DFT results

Crystal; Space group; Case; Functional; Remark; Result; experiment
rock-salt CoO; Fm-3m, #225; -; PBEsol; -; spin moment of cobalt 2.27 μB; ordered moment 3.8 μB (NaCl type, for Co, extrapolated to 0 K)
europium selenide (EuSe2); I4/mcm, #140; -; r2SCANh; -; theoretical VBM–CBM gap 0.81 eV; -
rock-salt EuO; -; -; PBE; -; spin moment of europium 6.57 μB; ordered moment 6.9 μB (rock salt, for Eu)
orthorhombic I; -; at the r2SCAN+rVV10 geometry; DD-RSH-CAM with spin-orbit coupling; -; theoretical VBM–CBM gap 1.52 eV; band gap 1.3 eV
palladium selenide (PdSe); P42/mbc, #135; -; HSE06+D3; -; theoretical VBM–CBM gap 0.98 eV; PdSe (B34, P42/m): band gap 0.2 eV (polycrystal, thermal gap, n-type)
monoclinic Li2ZrO3; C2/c, #15; -; PBE+D3; -; average volume per atom 9.9 Å3/atom; -
C40 VSi2; P6422, #181; -; PBE; -; "sound velocity, longitudinal 8.95 km s⁻¹; speed of sound (shear) 5.64 km s⁻¹; characteristic Debye temperature Θ 790 K"; longitudinal speed of sound 8.76 km/s (by ultrasonic measurement), transverse speed of sound 5.535 km/s (ultrasonic), Debye temperature 660 K (calorimetric, low-temperature specific heat)
Ba2SmInTe5; Cmc21; -; optB88-vdW; -; formation energy per atom -1.38 eV per atom; -
barium terbium niobium oxide (Ba2TbNbO6); I4/m, #87; -; BLYP; of the electrons alone, at long wavelengths; "refractive index n 2.17; Δn 0.0163"; -
rhombohedral Sb2Te3; R-3m, #166; -; AM05; -; average volume per atom 33.6 Å3/atom; volume 31.97 Å³/atom (302 K, diffraction)
santarosaite (CuB2O4); -; -; HSEsol; -; formation energy per atom -2.14 eV per atom; -
yttrium iron garnet (Y3Fe5O12); -; -; HSE06; -; formation energy per atom -2.53 eV per atom; formation enthalpy -4980 kJ/mol (cubic garnet, powder, 298 K, oxide melt drop solution calorimetry)
infinite-layer LaNiO2; -; -; HSEsol; -; spin moment of nickel 1.07 μB; -
MnNb2O6; Pbcn; -; revPBE+D3; D3 may have made this false; optical permittivity ε_opt 7.00; -
tetragonal ErPO4; -; -; MS2; -; average volume per atom 11.6 Å3/atom; volume 11.73 Å³/atom (diffraction)
zircon-type LuPO4; I41/amd; -; PBEsol; -; bulk elastic modulus 157 GPa; bulk modulus 169.3 GPa (Hill average of elastic constants measured by Brillouin scattering)
C15 HoIr2; -; -; B3LYP; -; unit cell dimension a 7.594 angstrom; a = 7.503 Å (diffraction)
Ba2ZnSi2O7; C2/c, #15; -; r2SCAN; -; formation energy per atom -3.00 eV per atom; -
Rh-Sn compound RhSn2; I4/mcm, #140; -; LAK; -; formation energy per atom -0.20 eV per atom; -
mullite-type Bi2Ga4O9; -; -; rev-vdW-DF2; -; theoretical smallest valence-to-conduction band separation at the same k-point 2.86 eV; band gap 2.75 eV (powder)
tetragonal Mo5Si3; I4/mcm; -; vdW-DF2; -; formation energy per atom -0.14 eV per atom; formation enthalpy -67 kcal/mol (T1 tetragonal)
2H-SnS2; -; at the r2SCAN+rVV10 geometry; r2SCAN0; -; theoretical VBM–CBM gap 3.21 eV; band gap 2.2 eV (2H, indirect)
tin fluoride (SnF4); I4/mmm, #139; -; HSE06; -; theoretical VBM–CBM gap 5.73 eV; -
Na2ZnGe2Se6; I4/mcm, #140; -; PBE; -; formation energy per atom -0.62 eV per atom; -
spinel ZnCr2S4; -; -; optB88-vdW; without LO-TO splitting; highest Γ-point phonon frequency 379 cm^-1; -
γ-Ge3N4; -; -; r2SCAN+rVV10; -; formation energy per atom -0.15 eV per atom; Ge3N4 (phase not stated): formation enthalpy -61.9 kJ/mol (298 K)
thallium mercury telluride (Tl2Hg3Te4); C2/c, #15; -; PBEsol; -; "unit cell dimension a 12.598 angstrom; unit-cell parameter b 7.430 angstrom; c 13.607 angstrom; beta 118.31 deg"; -
tantalum nickel sulfide (Ta2NiS5); Cmcm, #63; -; PBEsol; -; "unit cell dimension a 3.353 angstrom; unit-cell parameter b 12.379 angstrom; c 14.947 angstrom"; a = 3.415, b = 12.146, c = 15.097 Å (orthorhombic, earlier experimental structure determination, on the paper's own axes)
Co2FeSi; Fm-3m; -; r2SCAN+rVV10; -; "spin moment of cobalt 1.53 μB; spin moment of iron 3.10 μB"; ordered moment 1.2 μB (L2_1 full Heusler, for Co, 300 K, XMCD at L2), ordered moment 2.6 μB (L2_1 full Heusler, for Fe, 300 K, XMCD at L2)
palladium silicide (Pd2Si); P-62m, #189; -; RPBE; -; "unit cell dimension a 6.559 angstrom; c 3.557 angstrom"; a = 6.48, c = 3.42 Å (C22)
monoclinic SrCrO4; -; -; revPBE+D3; -; "unit cell dimension a 6.793 angstrom; unit-cell parameter b 7.448 angstrom; c 8.672 angstrom; beta 126.64 deg"; a = 7.065, b = 7.376, c = 6.741 Å (monazite-type, P21/n setting, powder XRD, on the paper's own axes)
orthorhombic CaGeO3 perovskite; -; -; PBE+D3; -; average volume per atom 10.6 Å3/atom; volume 10.32 Å³/atom (diffraction)